Calculated properties

LaZnPO [P4/nmm] by PBEsol, with HSE06's band energies -> acoustic phonon contribution to electron resistivity (to the nearest 5%) 15 %, electron momentum relaxation time 27 fs, electron mobility along the highest-mobility axis (full matrix elements) 230 cm²/Vs, magnitude of the Seebeck coefficient at an electron concentration of 10¹⁸ cm⁻³ in that model 300 μV/K, conduction-band density-of-states mass from the HSE06 band structure 0.32 mₑ, electron mobility perpendicular to the c axis in a tetragonal, trigonal or hexagonal crystal 230 cm²/Vs
LiPtGe [#62] by r2SCAN, for the best-conducting or the mean polarisation (remark: above a zero of ε1 at 4.59 eV that is too damped to count) -> lowest plasmon energy ħω_p (highest-conductivity or averaged polarization) 16.65 eV
Rh₅InAl₄ [#123] by r²SCAN -> theoretical VBM–CBM gap 0.00 eV
Hf₆NiSn₂ [#189], (11-20) slab, spin-restricted by r²SCAN -> specific surface energy 1.82 J/m2
ZnInAlTe₄ [#82] by r²SCAN -> phonon thermal conductivity κph in the direction where it is highest, from the Boltzmann equation with r2SCAN at 300 K 5.38 W m-1 K-1
orthorhombic MgSiN2 [Pna21] by HSE06 -> theoretical min. direct gap 6.05 eV [experimental value: MgSiN2 (Pna21): smallest direct gap = 6.35 eV (film, optical transmittance)]
La3Pd5 [Cmcm] by r²SCAN -> smallest principal value of the phonon-limited resistivity tensor at 300 K 62.87 μΩ cm, maximum-to-minimum directional resistivity ratio 1.07, r2SCAN electron-phonon resistivity at 77 K in the Ziman approximation 14.75 μΩ cm, temperature coefficient of resistivity (TCR) due to electron-phonon scattering at 300 K, calculated with r2SCAN 0.339 % per K, r2SCAN Drude scattering time τ at 300 K 9.5 fs, r2SCAN plasma frequency 2.83 eV
ε-Ag3Sn [Pmmn] by phonons alone in r2SCAN, at 300 K -> r2SCAN electron mean free path at 300 K 13.6 nm
Rb₂Cd₃SnP₄ [#8] by HSEsol -> theoretical min. direct gap 0.10 eV, theoretical band-gap energy (incl. SOC) 0.10 eV, calculated density 4.73 g/cc, energy relative to competing phases 0 meV atom⁻¹
Rb₂Te₂ [#55] by HSEsol -> theoretical min. direct gap 1.71 eV, theoretical band-gap energy (incl. SOC) 1.55 eV, calculated density 4.62 g/cc, energy relative to competing phases 9 meV atom⁻¹
Ag₆BiF₁₂ [#148] by r²SCAN -> theoretical VBM–CBM gap 0.00 eV
ScNi₂Si₂ [#139] by phonons alone in PBEsol, at 300 K -> electron λ_mfp(300 K) 6.7 nm
Mg2Si [Fm-3m] by AMSET without the carriers' screening of phonons (r2SCAN's bands fitted to HSE06's, with spin-orbit coupling) -> AMSET-calculated hole mobility μh at 900 K 35 cm²/Vs, maximum p-type power factor at 900 K from AMSET 72.9 μW/(cm K²), S (AMSET, p = 10¹⁹ cm⁻³, T = 900 K) 317 μV/K, p-type zT_max at 900 K for an assumed κ_lat 2.15, μh (AMSET, 900 K, second-best axis) 35 cm²/Vs, hole POP scattering rate at 900 K (undoped crystal) 104.3 per ps
BaSn₂O₃ [#63] by HSE06, on the structure from r2SCAN+rVV10, of the electrons alone, at long wavelengths -> optical birefringence from the HSE06 hybrid functional 0.039, refractive index from the HSE06 hybrid functional 2.174
Ta₃NbC₄ [#65] by r²SCAN -> volume per atom 11.2 Å³/atom
ScVO3 [Pnma] by HSE06 (remark: with a line 85% as strong at 508 cm⁻¹) -> frequency ω of the mode with the highest IR intensity at the HSE06 level 426 cm^-1
Sc₅N₄ [#166], (10-17) slab by r²SCAN -> specific surface energy 1.51 J/m2
GaOsO₄ [#14] by Meep, on r2SCAN with the gap of HSE06 -> WGP extinction ratio at 248 nm 24.2 dB, transmittance of the wire-grid polariser at a wavelength of 248 nm 47 %
Al₂SeS [#156] by vdW-DF-cx -> calculated density 2.68 g/cc, energy relative to competing phases 314 meV atom⁻¹
Hf₂AuAl₃ [#166] by r²SCAN -> formation energy per atom -0.59 eV atom⁻¹
Y₂GeO₅ [#15] by BSE on r2SCAN -> linear dichroism in O K-edge XAS 1.64 Mb, E_CBM − E_peak for the first O K-edge XANES peak (BSE) 0.4 eV
YAuZn₁₁ [#12] by anisotropic Eliashberg theory in r2SCAN -> anisotropic Eliashberg Tc (r2SCAN) 0.4 K
NbCoSn [#216] by Boltzmann equation in r2SCAN -> fraction of the phonon thermal conductivity carried by interband tunneling at 300 K (r2SCAN BTE) 0.53 %, highest-to-lowest directional ratio of lattice thermal conductivity κl at 300 K obtained by solving the BTE with r2SCAN force constants 1.00, r2SCAN BTE phonon thermal conductivity κph in the direction of poorest heat conduction at 300 K 22.62 W m-1 K-1, average phonon linewidth-to-frequency ratio at 300 K from the Boltzmann transport equation with r2SCAN 0.57 %, r2SCAN BTE lattice thermal conductivity at 300 K, averaged over x, y and z 22.62 W m-1 K-1 [experimental value: thermal conductivity = 10.8 W/(m K) (polycrystal, 95% dense, 295 K, less the electrons' part, laser flash)]
BaOsSi [#129] by r²SCAN (remark: the magnetic order is undecided) -> site magnetic moment (max.) 0.06 Bohr magnetons, volume magnetization μ0M 0.01 T, absolute spin polarisation at the Fermi level 19 %
Ag2Ga2SeS3 [C2], (210) surface by r2SCAN+rVV10 -> specific surface energy 0.61 J/m2
Sc₄ZrN₄ [#166] by r²SCAN -> calculated density 4.62 g/cc, energy relative to competing phases 47 meV atom⁻¹, crystal binding energy relative to isolated atoms 6.45 eV atom⁻¹, N(EF) 0.38 per eV per atom
LuHgIn [P63mc] by PBEsol -> calculated density 11.71 g/cc, energy relative to competing phases -16 meV atom⁻¹, N(EF) 0.17 per eV per atom
Mg₂ZrO₄ [#12] by a fit to the RPA's screening (on r2SCAN's bands) -> range-separation parameter of the model dielectric function 1.35 Å⁻¹
Sr₂Mn₂O₅ [#55], double counting: following, kelvin: 600 by r2SCAN+DMFT at 600 K, paramagnetic -> DMFT gap in the paramagnetic phase 1.6 eV, largest persistent on-site moment along one axis in the paramagnetic DMFT solution 3.81 Bohr magnetons, largest equal-time local moment ⟨m_z²⟩^(1/2) from dynamical mean-field theory (DMFT) 3.91 Bohr magnetons
CuHg₂AlS₄ [#82] by Boltzmann equation in r2SCAN -> fraction of the phonon thermal conductivity carried by interband tunneling at 300 K (r2SCAN BTE) 13.32 %, highest-to-lowest directional ratio of lattice thermal conductivity κl at 300 K obtained by solving the BTE with r2SCAN force constants 1.04, r2SCAN BTE phonon thermal conductivity κph in the direction of poorest heat conduction at 300 K 0.87 W m-1 K-1, average phonon linewidth-to-frequency ratio at 300 K from the Boltzmann transport equation with r2SCAN 4.64 %, r2SCAN BTE lattice thermal conductivity at 300 K, averaged over x, y and z 0.88 W m-1 K-1
BiCdO₂Br [#107] by DD-r2SCANH with spin-orbit coupling -> theoretical VBM–CBM gap 3.15 eV [experimental value: BiCdO2Br (alloy, I4/mmm): band gap = 2.76 eV (nanostructure, diffuse reflectance)]
Sr2YNbO6 [P21/c] by r2SCANh -> volume per atom 14.0 Å³/atom [experimental value: volume = 14.05 Å³/atom (293 K, diffraction)]